Simulation summary

At the r²SCAN level, CeMnNi4 [F-43m] shows an average DOS within approximately ±0.4 eV of the Fermi level of 0.782 states/eV per atom, a spin polarization near the Fermi level of -47.03 % and a largest on-site spin moment of 4.031 μB.

At the HSE06 level, the point defect In$_{Au}$ in Au [Fm$\bar{3}$m] (1-in-27 replacement) (remark: doubtful) shows an average DOS within approximately ±0.4 eV of the Fermi level of 0.202 states/eV per atom.

At the HSE06 level, the point defect Sb$_{Sn}$ in full-Heusler TiNi$_{2}$Sn (1-in-8 replacement) shows an average DOS within approximately ±0.4 eV of the Fermi level of 0.359 states/eV per atom.

At the HSE12s level, a neutral B interstitial in Zr2PdGe2 [P4/mbm] (30-atom cell) shows an average DOS within approximately ±0.4 eV of the Fermi level of 0.304 states/eV per atom.

According to PBEsol, La$_{5}$Ag$_{2}$Sb [I4/mcm] has an average DOS within approximately ±0.4 eV of the Fermi level of 1.314 states/eV per atom.

According to HISS, the point defect Ga$_{In}^{×}$ in Ti$_{2}$Pd$_{2}$InGa [P$\bar{6}$m2] (36-atom simulation cell) has an average DOS within approximately ±0.4 eV of the Fermi level of 0.473 states/eV per atom.

At the r²SCAN level, Ag$_{3}$Al$_{5}$ [P3m1] shows an average DOS within approximately ±0.4 eV of the Fermi level of 0.337 states/eV per atom.

According to HSE06, a neutral P-on-Sn antisite (3-fold site) in Sn3P4 [R-3m] (28-atom cell) has an average DOS within approximately ±0.4 eV of the Fermi level of 0.198 states/eV per atom.

At the optB88-vdW level, TiAl3 [I4/mmm] shows an average DOS within approximately ±0.4 eV of the Fermi level of 0.389 states/eV per atom.

According to r²SCAN, the point defect Mg$_{Pt}^{×}$ (next to 4 Mg and 5 Sc) in MgSc$_{3}$Pt$_{2}$ [Pmc2$_{1}$] (24-atom simulation cell) has an average DOS within approximately ±0.4 eV of the Fermi level of 0.742 states/eV per atom.

At the LDA level, the point defect Zr$_{Al}$ in theta-Al$_{2}$Cu (25% Zr doping) shows an average DOS within approximately ±0.4 eV of the Fermi level of 0.505 states/eV per atom.

According to rVV10, UAu$_{2}$ [P6/mmm] (remark: not the ground state) has an average DOS within approximately ±0.4 eV of the Fermi level of 1.543 states/eV per atom, a spin polarization near the Fermi level of 59.24 % and a largest on-site spin moment of 1.915 μB. When it is measured, the ordered moment is 1 μB (for U, 2 K, magnetometry and neutron diffraction).

At the r²SCAN level, Sc$_{6}$InAl$_{5}$ [Immm] shows an average DOS within approximately ±0.4 eV of the Fermi level of 0.500 states/eV per atom.

According to HISS, Sc$_{3}$RuCo$_{2}$Ga$_{3}$ [P31m] (remark: doubtful: the run may have ended in a false, metastable or unconverged electronic or spin state) has an average DOS within approximately ±0.4 eV of the Fermi level of 0.539 states/eV per atom, a spin polarization near the Fermi level of -24.21 % and a largest on-site spin moment of 1.767 μB.

According to rev-vdW-DF2, La$_{2}$PdCuGe$_{2}$ [P$\bar{6}$m2] has an average DOS within approximately ±0.4 eV of the Fermi level of 0.639 states/eV per atom.

According to HISS, the point defect Au$_{Ni}$ (site 1 of 2) in RuPtNi$_{2}$Al$_{4}$ [P4/mmm] (1-in-8 replacement) has an average DOS within approximately ±0.4 eV of the Fermi level of 0.252 states/eV per atom.